{"formula": "Zr3SSe5", "sg": "P3m1", "xc": "r²SCAN+D3(BJ)", "lattice constant a [Å]": 3.768, "lattice constant c [Å]": 18.35, "density [g/cm³]": 5.157, "mean distance to the nearest neighbour [Å]": 2.661, "shortest distance from Zr to its first shell of neighbours [Å]": 2.569, "longest distance from Zr to its first shell of neighbours [Å]": 2.700}
{"formula": "AlN", "sg": "Fm-3m, #225", "case": "ε_biax = -3% in the (110) plane, all other strains zero", "experimental value": "AlN (F-43m): highest zone-centre phonon = 646 cm⁻¹ (film, infrared spectroscopic ellipsometry)", "xc": "DFT (PBEsol)", "remark": "without LO-TO splitting", "highest zone-center phonon [cm-1]": 587}
{"formula": "Ba2CaSiO5", "sg": "P-42m, #111", "xc": "MACE-MPA-0 (machine-learned potential)", "remark": "doubtful: the cell and its end members may not have kept one structure", "energy of mixing from Ba3SiO5 and Ca3SiO5 in the P-43m structure [meV/atom]": 58.63}
{"formula": "InAl4P4As", "sg": "R3m, #160", "xc": "hybrid DFT (HSE06)", "calculated band gap [eV]": 1.90}
{"formula": "Nb2Ga", "sg": "I4/mmm, #139", "xc": "hybrid DFT (HSE06)", "formation energy [eV/atom]": -0.26}
{"formula": "Sc2SiTe", "sg": "R-3m, #166", "case": "(10-10) plane strained biaxially by +2%", "xc": "hybrid DFT (HSE06)", "volume [Å³/atom]": 23.6}
{"formula": "Nb5Ru", "sg": "P4/mmm", "xc": "DFT (r2SCAN)", "formation energy [eV/atom]": -0.16}
{"formula": "In2Al5As6Bi", "sg": "R3m, #160", "xc": "vdW-DF-cx", "density of states within about 0.4 eV of the Fermi level [states/eV per atom]": 0.125}
{"formula": "In3SbTe2", "sg": "Immm, #71", "xc": "HISS+SOC", "volume [Å³/atom]": 28.8}
{"formula": "Ta7Pt", "sg": "I4/mmm, #139", "case": "-1.5% [100] uniaxial strain", "xc": "EAM (force field)", "volume [Å³/atom]": 17.8}
{"formula": "ZrMoN", "sg": "P4/nmm", "case": "-0.5% uniaxial strain along [110]", "xc": "DFT (PBEsol)", "volume [Å³/atom]": 13.1}
{"formula": "ScTeSe", "sg": "Cm, #8", "xc": "DFT (r2SCAN)", "formation energy [eV/atom]": -1.31}
{"formula": "Ga2TeSe", "sg": "P-6m2", "xc": "optPBE-vdW", "lowest optical phonon at the zone centre (negative if imaginary) [cm⁻¹]": 19.79}
{"formula": "Sr2P2O7", "sg": "C2/m, #12", "xc": "DFT (PBEsol)", "bulk modulus [GPa]": 82}
{"formula": "Sc3InGaN5", "sg": "R3m", "xc": "PET-OMAD-S (machine-learned potential)", "shear modulus (Hill average) [GPa]": 97.87, "Young's modulus (Hill average) [GPa]": 251.7, "elastic constant C11 [GPa]": 368.7, "elastic constant C12 [GPa]": 130.0, "elastic constant C13 [GPa]": 99.17, "elastic constant C33 [GPa]": 369.9}
{"formula": "ScBi3Se6", "sg": "R3m, #160", "xc": "evGW0@r²SCAN", "calculated smallest direct gap [eV]": 1.133}
{"formula": "In5AlSb6", "sg": "Pmm2, #25", "xc": "DFT (PBEsol)", "bulk modulus [GPa]": 44}
{"formula": "Pb2Zn2SSe3", "sg": "Pm, #6", "xc": "DFT (PBEsol)", "density [g/cm³]": 7.300, "mean distance to the nearest neighbour [Å]": 2.606, "lattice constant a [Å]": 7.085, "lattice constant b [Å]": 3.833, "lattice constant c [Å]": 7.381, "β of the conventional cell [°]": 112.5}
{"formula": "Tl2MnSnTe4", "sg": "I-42m, #121", "xc": "DFT (r2SCAN)", "largest spin moment on one atom [μB]": 4.517}
{"formula": "Rb2BeO2", "sg": "I4/mmm, #139", "xc": "SCAN", "volume [Å³/atom]": 20.7}
{"formula": "SiGe9", "sg": "I-4m2", "case": "+1.6% uniaxial strain along [110], other dimensions held", "xc": "hybrid DFT (HSE06)", "calculated band gap [eV]": 0.78}
{"formula": "RbBr3", "sg": "P-1, #2", "case": "constrained to the KBr3 lattice", "xc": "optB86b-vdW", "calculated band gap [eV]": 1.92}
{"formula": "MgTiPdIn", "sg": "F-43m, #216", "case": "constrained to the MgScPdIn lattice", "xc": "rSCAN", "calculated band gap [eV]": 0.00}
{"formula": "YRh2NiB", "sg": "P4/mmm, #123", "xc": "PET-OMat-S (machine-learned potential)", "lowest optical phonon at the zone centre (negative if imaginary) [cm⁻¹]": 101.8}
{"formula": "ScCo3B", "sg": "Pm-3m, #221", "xc": "RPA@PBEsol", "remark": "doubtful: it includes the strain energy of another functional's geometry", "formation energy [eV/atom]": -0.30}
{"formula": "Ba2BiSbO6", "sg": "C2/m", "case": "+3% uniaxial strain along [100], other dimensions held", "xc": "hybrid DFT (HSE06)", "calculated smallest direct gap [eV]": 3.820}
{"formula": "NbAl", "sg": "Cmcm, #63", "xc": "hybrid DFT (HSE06)", "calculated band gap [eV]": 0.00}
{"formula": "TiRh2Cu", "sg": "P4/mmm", "xc": "PET-OMat-S (machine-learned potential)", "remark": "without LO-TO splitting", "highest zone-center phonon [cm-1]": 233}
{"formula": "tetragonal PbTiO3", "sg": "P4mm", "case": "+4.5% biaxial strain in the (110) plane, other dimensions held", "xc": "DFT (r2SCAN)", "energy relative to the unstrained cell [meV/atom]": 31.11, "mean in-plane stress, positive in tension [GPa]": 8.003}
{"formula": "BaCa2P2", "sg": "P-3m1", "xc": "DFT (r2SCAN)", "calculated band gap [eV]": 1.81}
{"formula": "TiMoCN", "sg": "I-4m2, #119", "xc": "HSE03", "density of states within about 0.2 eV of the Fermi level [states/eV per atom]": 0.486}
{"formula": "Pt7Te", "sg": "Fm-3m, #225", "xc": "vdW-DF3-opt1", "density of states within about 0.2 eV of the Fermi level [states/eV per atom]": 1.403, "shear modulus (Hill average) [GPa]": 28.43, "Young's modulus (Hill average) [GPa]": 81.98, "elastic constant C11 [GPa]": 262.1, "elastic constant C12 [GPa]": 221.8, "elastic constant C44 [GPa]": 35.76}